Calculated properties

When PbF4 (I4/mmm) is calculated with r2SCAN and r2SCAN+rVV10, the static dielectric constant ε<sub>0</sub> is 10.4.
We ran r2SCAN and HSE06 on Cu(HSeO<sub>3</sub>)<sub>2</sub> (copper(II) hydrogen selenite) (P2<sub>1</sub>/c, monoclinic) and found that its static dielectric constant ε<sub>0</sub> is 5.6.
We ran r2SCAN and r2SCAN+rVV10 on PtS<sub>2</sub> (platinum disulfide) (P6<sub>3</sub>mc, hexagonal) and found that its static dielectric constant ε<sub>0</sub> is 13.5.
We ran r2SCAN meta-GGA on B<sub>6</sub>F<sub>2</sub>Li<sub>2</sub>O<sub>9</sub> (Cc, monoclinic) and found that its static dielectric constant ε<sub>0</sub> is 4.7.
We ran r2SCAN meta-GGA on stannite copper cadmium germanium sulfide and found that its static dielectric constant ε<sub>0</sub> is 10.8.
When BaSi<sub>2</sub>O<sub>5</sub> (barium disilicate) (Pnma, orthorhombic) is calculated with r2SCAN meta-GGA, the static dielectric constant ε<sub>0</sub> is 7.5. Experimentally, BaSi2O5 (Pnma) has a static permittivity of 6.7 (polycrystal, 92% dense, Hakki-Coleman resonator).
We ran r2SCAN meta-GGA on PdSSn (P2<sub>1</sub>3, cubic) and found that its static dielectric constant ε<sub>0</sub> is 38.8.
When Sn(SeO<sub>3</sub>)<sub>2</sub> (tin(IV) selenite) (P2<sub>1</sub>/c, monoclinic) is calculated with r2SCAN meta-GGA, the static dielectric constant ε<sub>0</sub> is 8.8.
We ran r2SCAN and r2SCAN+rVV10 on Ba2MgAl2As4 (C2/m) and found that its static dielectric constant ε<sub>0</sub> is 20.1.
We ran r2SCAN meta-GGA on CaCN<sub>2</sub> (calcium cyanamide) (R-3m, rhombohedral) and found that its static dielectric constant ε<sub>0</sub> is 7.5.
We ran r2SCAN meta-GGA on Mg(NO<sub>3</sub>)<sub>2</sub> (magnesium nitrate) (Pa-3, cubic) and found that its static dielectric constant ε<sub>0</sub> is 4.6.
We ran r2SCAN meta-GGA on Cs<sub>2</sub>F<sub>6</sub>GaNa (R-3m, rhombohedral) and found that its static dielectric constant ε<sub>0</sub> is 6.3.
When BSe (boron monoselenide) (P-3m1, trigonal) is calculated with r2SCAN and r2SCAN+rVV10, the static dielectric constant ε<sub>0</sub> is 7.1.
We ran r2SCAN meta-GGA on LaYO<sub>3</sub> (lanthanum yttrium oxide) (C2, monoclinic) and found that its static dielectric constant ε<sub>0</sub> is 15.3. Experiment gives LaYO3 (Pnma) a static permittivity of 29 (film, La2O3 and Y2O3 combined 1:1).
When CoKO<sub>9</sub>P<sub>3</sub> (P-6c2, hexagonal) is calculated with r2SCAN+U and HSE06, the static dielectric constant ε<sub>0</sub> is 5.4.
We ran r2SCAN meta-GGA on hafnon (hafnium silicate) and found that its static dielectric constant ε<sub>0</sub> is 11.6. When it is measured, the static permittivity is 9.71 (powder, LCR meter at 1 MHz).
When CuNiO<sub>7</sub>P<sub>2</sub> (C2, monoclinic) is calculated with r2SCAN+U and HSE06, the static dielectric constant ε<sub>0</sub> is 11.5.
When spinel CdO<sub>4</sub>Rh<sub>2</sub> is calculated with r2SCAN meta-GGA, the static dielectric constant ε<sub>0</sub> is 11.1.
We ran r2SCAN+U and HSE06 on monoclinic manganese metavanadate and found that its static dielectric constant ε<sub>0</sub> is 18.0.
When wurtzite beryllium sulfide is calculated with r2SCAN meta-GGA, the static dielectric constant ε<sub>0</sub> is 7.0.
We ran r2SCAN meta-GGA on As<sub>2</sub>BaO<sub>8</sub>Sn (P-3, trigonal) and found that its static dielectric constant ε<sub>0</sub> is 11.5.
We ran r2SCAN meta-GGA on Ca2V2O7 (C2/m) and found that its static dielectric constant ε<sub>0</sub> is 8.9.
When SrAg2SnSe4 (I222) is calculated with r2SCAN and r2SCAN+rVV10, the static dielectric constant ε<sub>0</sub> is 14.5.
When MoNa<sub>2</sub>O<sub>6</sub>Se (P2<sub>1</sub>3, cubic) is calculated with r2SCAN meta-GGA, the static dielectric constant ε<sub>0</sub> is 8.7.